Simulation summary

| Formula | Space group | Case | Method | Remark | Result | observed |
|---|---|---|---|---|---|---|
| HfZrCN | R3m | - | vdW-DF-cx | - | density of states within about 0.4 eV of the Fermi level 0.239 states/eV per atom | - |
| VNbO4 | I-4m2 | - | DFT-r2SCAN | - | density of states within about 0.4 eV of the Fermi level 0.335 states/eV per atom; spin polarisation near the Fermi level 85.62 %; largest spin moment on one atom 1.762 μB | - |
| GaNb4Se8 | F-43m | Te substituting for Se (3-fold site), 3.12% Te | GFN1-xTB (tight binding) | - | density of states within about 0.4 eV of the Fermi level 0.966 states/eV per atom | - |
| Mo3Ru5 | Pmm2 | Pb substituting for Mo (next to 4 Mo and 8 Ru), under +3% of biaxial strain in the (001) plane ({10-10} on the underlying hexagonal axes), 1 in 12 | MS2 | - | density of states within about 0.4 eV of the Fermi level 0.936 states/eV per atom | - |
| orthorhombic TaMo | No. 65 | - | PW91 | - | density of states within about 0.4 eV of the Fermi level 0.736 states/eV per atom | - |
| NbWS2Se2 | - | As_Se defect (next to 2 Nb and 1 W) in a sheet, in-plane strain ε_xx = ε_yy = +1.6%, 12.5% As | DFT-PBE | - | density of states within about 0.4 eV of the Fermi level 0.492 states/eV per atom | - |
| trigonal TaWS2Se2 | No. 156 | P_S defect (next to 3 W), 12.5% P-doped | optB88-vdW | doubtful: the cells may differ in a second way, such as a distortion that only some of them made, so their differences needn't come from the stated change | density of states within about 0.4 eV of the Fermi level 0.453 states/eV per atom | - |
| tetragonal FePt2Ni5 | No. 123 | Pd_Ni defect (next to 8 Ni and 4 Pt), 5% Pd-doped | WC | - | density of states within about 0.4 eV of the Fermi level 1.244 states/eV per atom; spin polarisation near the Fermi level -38.00 %; net spin moment of the cell 26.24 μB; largest spin moment on one atom 2.920 μB | - |
| TaMoN2 | P3m1 | - | DFT-PBE | - | density of states within about 0.4 eV of the Fermi level 0.331 states/eV per atom | - |
| C15b Laves phase CaMgNi4 | - | Ag_Mg defect, substitution level 1/4 | DFT-PBE | - | density of states within about 0.4 eV of the Fermi level 0.946 states/eV per atom | - |
| hexagonal HfZr5N6 | No. 187 | - | optB88-vdW | - | density of states within about 0.4 eV of the Fermi level 0.284 states/eV per atom | - |
| hexagonal MoTaSe2S2 | No. 187 | Sb_Ta defect, 11.1% Sb-doped | PBE+D3(BJ) | doubtful: the average over energy may be far from the value at the Fermi level itself, and can even change the other way | density of states within about 0.4 eV of the Fermi level 0.299 states/eV per atom | - |
| orthorhombic NiAl3 | No. 65 | V_Al^0 defect (next to 8 Al and 4 Ni), 32 atoms per supercell | DFT-PBEsol | - | density of states within about 0.4 eV of the Fermi level 0.401 states/eV per atom | - |
| cubic NiTi2 | No. 225 | V_Ni^0 defect, 24 atoms per supercell | revTPSS | - | density of states within about 0.4 eV of the Fermi level 1.591 states/eV per atom | - |
| tetragonal RuIrO4 | No. 113 | Sb_Ir defect, substitution level 1/4 | DFT-PBEsol | - | density of states within about 0.4 eV of the Fermi level 0.460 states/eV per atom | - |
| CuPdSn8 | C222 | - | WC | - | density of states within about 0.4 eV of the Fermi level 0.412 states/eV per atom | - |
| Ti7WC4 | R3m | neutral C interstitial, 24-atom cell | DFT-PBEsol | - | density of states within about 0.4 eV of the Fermi level 0.495 states/eV per atom | - |
| orthorhombic LiC6 | No. 65 | - | DFT-r2SCAN | - | density of states within about 0.4 eV of the Fermi level 0.158 states/eV per atom | - |
| tetragonal Nb3Ga2 | No. 127 | V_Nb^0 defect (6-fold site), 30 atoms per supercell | DFT (LDA) | - | density of states within about 0.4 eV of the Fermi level 0.553 states/eV per atom | - |
| hexagonal InAl3C3 | No. 187 | - | WC | - | density of states within about 0.4 eV of the Fermi level 0.258 states/eV per atom | - |
| rhombohedral IrPt | No. 166 | V_Pt^0 defect, 32 atoms per supercell | DFT-PBEsol | - | density of states within about 0.4 eV of the Fermi level 1.268 states/eV per atom | - |
| orthorhombic MoAl2 | No. 65 | Cd_Al defect (site 2 of 3), substitution level 1/36 | DFT (LDA) | - | density of states within about 0.4 eV of the Fermi level 0.670 states/eV per atom | - |
| rhombohedral InGaNAs | No. 160 | As_In^0 defect, 28 atoms per supercell | DFT-r2SCAN | - | density of states within about 0.4 eV of the Fermi level 0.057 states/eV per atom | - |
| TiCoSi | P-62m | Ge substituting for Si (next to 3 Co and 6 Ti), 11.1% Ge | DFT-PBE | - | density of states within about 0.4 eV of the Fermi level 0.756 states/eV per atom; spin polarisation near the Fermi level 0.38 %; net spin moment of the cell 0.184 μB; largest spin moment on one atom 0.022 μB | - |
| orthorhombic Co2Ni2Si7Ge | No. 42 | In_Si defect (site 1 of 5), substitution level 1/14 | DFT-PBE | - | density of states within about 0.4 eV of the Fermi level 0.269 states/eV per atom | - |
| Hf2Ta3NbC6 | Pm | neutral Hf vacancy (site 2 of 2), 24-atom cell | DFT-r2SCAN | - | density of states within about 0.4 eV of the Fermi level 0.243 states/eV per atom | - |
| 2Ha-TaSe2 | - | O_i^0 defect, 24 atoms per supercell | DFT-PBE | - | density of states within about 0.4 eV of the Fermi level 0.457 states/eV per atom | - |
| trigonal HfTiSe4 | No. 164 | V_Hf^0 defect, 24 atoms per supercell | DFT-PBEsol | - | density of states within about 0.4 eV of the Fermi level 0.512 states/eV per atom | - |
| cubic Ti2C | - | - | DFT-PBE | - | density of states within about 0.4 eV of the Fermi level 0.545 states/eV per atom | - |
| C15 HfW2 | No. 227 | Sc_Hf defect, substitution level 1/8 | DFT (LDA) | - | density of states within about 0.4 eV of the Fermi level 0.517 states/eV per atom | - |
| orthorhombic AgCu5Sn2 | No. 25 | Li_Ag defect, substitution level 1/4 | DFT-PBEsol | - | density of states within about 0.4 eV of the Fermi level 0.262 states/eV per atom | - |
| ThCr2Si2-type LaCo2P2 | No. 139 | - | DFT-PBEsol | - | density of states within about 0.4 eV of the Fermi level 0.779 states/eV per atom; spin polarisation near the Fermi level 15.72 %; largest spin moment on one atom 0.380 μB | ordered moment 0.46 μB (single crystal, for Co, 2 K, spontaneous magnetisation per Co) |